compound	symmetry	case	measured	functional	remark	result
TeO3	P6322	-	TeO3 (R-3c): formation enthalpy = -348 kJ/mol, or -0.902 eV/atom (298 K)	RPA@r2SCAN	-	formation energy -0.91 eV/atom
ordered In0.8Ga0.2As0.2Sb0.8	Imm2, No. 44	-	-	PET-OMat-S (machine-learned potential)	-	shear modulus (Hill average) 20.29 GPa; Young's modulus (Hill average) 51.96 GPa; Poisson's ratio (Hill average) 0.280; Vickers hardness (empirical estimate) 3.064 GPa; longitudinal speed of sound in a polycrystal 3.521 km/s; transverse speed of sound in a polycrystal 1.945 km/s
SrAl2Se4	I422, No. 97	-	-	PBEsol	-	shear modulus (Hill average) 21.47 GPa; Young's modulus (Hill average) 53.37 GPa; elastic constant C11 50.76 GPa; elastic constant C12 21.93 GPa; elastic constant C13 19.07 GPa
Ca2TiSnO6	Fm-3m	-	-	WC	doubtful	electron effective mass 2.08 m_e
Hf2Sn	Cmmm, No. 65	biaxial ε_∥ = -1%, (100) plane	-	r²SCAN	-	volume 21.3 Å³/atom
ZrWSi	Ima2, No. 46	-	-	WC	-	density of states within about 0.2 eV of the Fermi level 0.559 states/eV per atom
ZrSe2I2	C2/m, No. 12	biaxial ε_∥ = +2%, (001) plane	-	HSE06+D3(BJ)	without LO-TO splitting	highest zone-center phonon 331 cm-1
Mn2B	I4/mcm	-	formation enthalpy = -91.6 kJ/mol (tetragonal, 298 K)	PET-OMat-S (machine-learned potential)	-	formation energy -0.43 eV/atom
Ba2HfS2Se2	I4/mmm, No. 139	biaxial ε_∥ = +2.4%, (001) plane	-	SG4	-	volume 28.7 Å³/atom
MgSeO4	I-4, No. 82	-	-	r²SCAN	-	volume 18.5 Å³/atom
MoCuAl2	P4/mmm, No. 123	-	-	MS2	-	volume 13.8 Å³/atom
Nb2Mn3Sn	R-3m	on the lattice of Nb2Mn3Ge	-	LDA	-	density of states within about 0.2 eV of the Fermi level 1.116 states/eV per atom; spin polarisation near the Fermi level 49.92 %; largest spin moment on one atom 0.974 μB
Sn2BiSbTe5	R3m, No. 160	-	-	BEEF-vdW	-	formation energy -0.22 eV/atom
ScGa3Al2N6	P-4m2, No. 115	-	-	HSE06	-	calculated smallest direct gap 3.794 eV
BaSr5S2Se4	Cm, No. 8	-	-	r²SCAN	-	volume 30.7 Å³/atom
Mo3Ag	Immm, No. 71	-	-	HSE06	-	lowest optical phonon at the zone centre (negative if imaginary) 120.2 cm⁻¹
B2Ga2Al3As7	R3m, No. 160	-	-	PET-OMat-S (machine-learned potential)	-	volume 20.9 Å³/atom
Li2GaScO4	I-4, No. 82	-	-	TASK	-	calculated band gap 6.35 eV
ordered Si0.5Ge0.5	P-6m2, No. 187	-	-	Tersoff (force field)	-	volume 21.3 Å³/atom
ZrSe2	P2_1/m, No. 11	-	-	AM05	-	volume 22.7 Å³/atom
Ca2TaNbO7	Cm, No. 8	-	-	r2SCAN+D3(BJ)	-	mean electronic relative permittivity 3.299; long-wavelength refractive index (mean over directions) 1.816
ordered In0.75Al0.25As0.5Sb0.5	P3m1, No. 156	uniaxial ε_[0001] = +2%, ε_⊥ = 0	-	r²SCAN	without LO-TO splitting	highest zone-center phonon 326 cm-1
Cs3SO4F	P-43m	-	-	HSE06	-	lowest optical phonon at the zone centre (negative if imaginary) 14.75 cm⁻¹
TiIrCu2	P4/nmm, No. 129	-	-	LDA (VWN)	-	density of states within about 0.2 eV of the Fermi level 0.620 states/eV per atom
Cd3ZnSe3Te	Cm	at 1.5 GPa	-	r²SCAN	-	lowest optical phonon at the zone centre (negative if imaginary) 26.33 cm⁻¹
Na2LuScSeS3	Pm, No. 6	-	-	PBEsol	-	formation energy -1.77 eV/atom
SnSi4Ge2C	Pm, No. 6	biaxial ε_∥ = -1%, (001) plane	-	LDA	-	volume 18.5 Å³/atom
HfZr5Ga3N3	Cm, No. 8	-	-	HSE06	-	formation energy -1.22 eV/atom
MgTiTa	P4/nmm, No. 129	-	-	r²SCAN	-	resistivity times mean free path, ρλ (along c) 23.57 10⁻¹⁶ Ω m²
CsIO3	Pmn21	-	CsIO3 (R3m): band gap = 4.2 eV (powder)	HSE06	-	calculated band gap 3.81 eV
Co2HfSi2	I4/mmm	-	-	r2SCAN+rVV10	-	volume 13.0 Å³/atom
CaAg2InS4	I-42m, No. 121	-	-	HSE06	-	volume 22.3 Å³/atom